According to PBE0, NaCeP2Se6 (P21/c) (at the r2SCAN+rVV10 geometry) has a calculated least direct gap of 3.60 eV.
According to DD-r2SCANH with spin-orbit coupling, P2Se5 (P21/c) (on the r2SCAN+rVV10 structure) has a calculated least direct gap of 2.19 eV.
When Zn3P2S8 (P-4n2) is measured, the band gap is 3.12 eV (optical). According to r2SCANh, Zn3P2S8 (P-4n2) (structure from r2SCAN relaxation) has a calculated least direct gap of 3.38 eV.
When MgTe (P63mc) is measured, the band gap is 3.49 eV (β, wurtzite, direct). According to PBE0, wurtzite MgTe (at the r2SCAN+rVV10 geometry) has a calculated least direct gap of 4.02 eV.
According to revPBE+D3, Pb4FeSb6S14 (P21/c) (remark: D3 may have made this false) has a calculated least direct gap of 0.35 eV.
As measured, TlCl (Pm-3m) has a smallest direct gap of 3.42 eV. At the optB88-vdW level, B2 TlCl shows a calculated least direct gap of 2.13 eV.
Experimentally, Cs3Sb2Br9 (P-3m1) has an optical gap of 2.3 eV (trigonal). According to QSGW, Cs3Sb2Br9 (P-3m1) (at the r2SCAN+rVV10 geometry) has a calculated least direct gap of 3.77 eV.
Measurements on Cr2O3 (corundum, R-3c) find a smallest direct gap of 3.2 eV (film, 300 K, UV-Vis-IR absorption). At the CAM-B3LYP level, Cr2O3 (R-3c) (on the r2SCAN+U structure) shows a calculated least direct gap of 8.00 eV.
At the rev-vdW-DF2 level, B6P (R-3m) shows a calculated least direct gap of 2.51 eV.
When YMnO3 (P63cm) is measured, the optical gap is 1.28 eV (hexagonal, single crystal, 298 K, absorption edge). At the HSEsol level, hexagonal YMnO3 (P63cm) shows a calculated least direct gap of 2.62 eV.
Measurements on Cu2GeS3 (Cc) find a band gap of 1.65 eV (powder, 295 K, quantum-efficiency edge). At the HSEsol level, monoclinic Cu2GeS3 (Cc) shows a calculated least direct gap of 1.39 eV.
At the hybrid DFT (HSE06) level, Bi6Cu3S10I (Pnma) shows a calculated least direct gap of 1.42 eV.
According to B3LYP, scacchite (MnCl2) (R-3m) (remark: it relaxed far from the starting structure) has a calculated least direct gap of 5.23 eV.
As measured, Zn3As2 (I41/acd) has a band gap of 1.0 eV. At the r2SCAN0 level, Zn3As2 (P42/nmc) shows a calculated least direct gap of 1.48 eV.
When Ba2YInTe5 (Cmc21) is measured, the band gap is 1.36 eV (powder, diffuse reflectance). According to PBE0, Ba2YInTe5 (Cmc21) has a calculated least direct gap of 2.10 eV.
At the r2SCAN0 level, KAg2SbS3 (P-1) shows a calculated least direct gap of 3.63 eV.